Calculated properties

NaSr2UF8 (No. 139) by r2SCAN+U (remark: the magnetic order is undecided) → largest site-resolved magnetic moment 2.57 μB, μ_0M 0.19 T, ferromagnetic stabilization energy relative to the lowest competing magnetic order 0.0 meV per magnetic atom
TiMn (No. 221) by revTPSS → largest site-resolved magnetic moment 1.03 μB, μ_0M 0.32 T, abs((N_↑ − N_↓)/(N_↑ + N_↓)) at E_F 72 %, ferromagnetic stabilization energy relative to the lowest competing magnetic order 22 meV per magnetic atom
CoHf6N4 (Cmcm) by r2SCAN+rVV10 → largest site-resolved magnetic moment 0.77 μB, μ_0M 0.00 T, abs((N_↑ − N_↓)/(N_↑ + N_↓)) at E_F 0.00 %, ferromagnetic stabilization energy relative to the lowest competing magnetic order -4 meV per magnetic atom
B-phase VO2 by r²SCAN → largest site-resolved magnetic moment 1.03 μB, μ_0M 0.34 T, ferromagnetic stabilization energy relative to the lowest competing magnetic order 9 meV per magnetic atom
Mn3Cu5 (No. 65) by r²SCAN → largest site-resolved magnetic moment 3.85 μB, μ_0M 0.00 T, abs((N_↑ − N_↓)/(N_↑ + N_↓)) at E_F 0.00 %, ferromagnetic stabilization energy relative to the lowest competing magnetic order -137 meV per magnetic atom
Sc2Mo (No. 129) by r2SCAN+rVV10 (remark: the magnetic order is undecided) → largest site-resolved magnetic moment 0.40 μB, μ_0M 0.11 T, abs((N_↑ − N_↓)/(N_↑ + N_↓)) at E_F 23 %, ferromagnetic stabilization energy relative to the lowest competing magnetic order 2 meV per magnetic atom
Na2Ba3 (No. 139) by r2SCAN+rVV10 → largest site-resolved magnetic moment 0.06 μB, μ_0M 0.00 T, abs((N_↑ − N_↓)/(N_↑ + N_↓)) at E_F 0.00 %, ferromagnetic stabilization energy relative to the lowest competing magnetic order -28 meV per magnetic atom
Y2FeSbO7 (No. 74) by r2SCAN+U → largest site-resolved magnetic moment 4.02 μB, μ_0M 0.00 T, ferromagnetic stabilization energy relative to the lowest competing magnetic order -59 meV per magnetic atom
Y3N2 (No. 166) by r2SCAN+rVV10 (remark: the magnetic order is undecided) → largest site-resolved magnetic moment 0.10 μB, μ_0M 0.02 T, ferromagnetic stabilization energy relative to the lowest competing magnetic order 2 meV per magnetic atom
pyroxene LiGe2VO6 by r²SCAN → largest site-resolved magnetic moment 1.47 μB, μ_0M 0.00 T, ferromagnetic stabilization energy relative to the lowest competing magnetic order -14 meV per magnetic atom [expt.: ordered moment = 1.14 μB (monoclinic pyroxene, antiferromagnetic, powder, for V, neutron scattering)]
Ni(BF4)F (C2/c) by r²SCAN → largest site-resolved magnetic moment 1.71 μB, μ_0M 0.00 T, ferromagnetic stabilization energy relative to the lowest competing magnetic order -15 meV per magnetic atom
NdMn2Si2 (No. 139) by r²SCAN (remark: 4f moments left out) → largest site-resolved magnetic moment 3.42 μB, μ_0M 0.00 T, abs((N_↑ − N_↓)/(N_↑ + N_↓)) at E_F 0.00 %, ferromagnetic stabilization energy relative to the lowest competing magnetic order -82 meV per magnetic atom [expt.: ordered moment = 2.83 μB (for Nd, 1.6 K, neutron diffraction), saturation moment per atom = 1.03 μB (ThCr2Si2 type, powder, 4.2 K, at 20 kOe, Faraday method)]
Ga2V4O9 (No. 165) by r2SCAN+rVV10 → largest site-resolved magnetic moment 1.48 μB, μ_0M 0.00 T, ferromagnetic stabilization energy relative to the lowest competing magnetic order -16 meV per magnetic atom
LaYBi (No. 129) by r²SCAN → largest site-resolved magnetic moment 0.19 μB, μ_0M 0.02 T, abs((N_↑ − N_↓)/(N_↑ + N_↓)) at E_F 42 %
Ba2Cu3O5 (No. 65) by r2SCAN+U → largest site-resolved magnetic moment 0.57 μB, μ_0M 0.00 T, ferromagnetic stabilization energy relative to the lowest competing magnetic order -162 meV per magnetic atom
Ce5Si3 (No. 140) by r²SCAN → largest site-resolved magnetic moment 1.17 μB, μ_0M 0.40 T, abs((N_↑ − N_↓)/(N_↑ + N_↓)) at E_F 25 %, ferromagnetic stabilization energy relative to the lowest competing magnetic order 27 meV per magnetic atom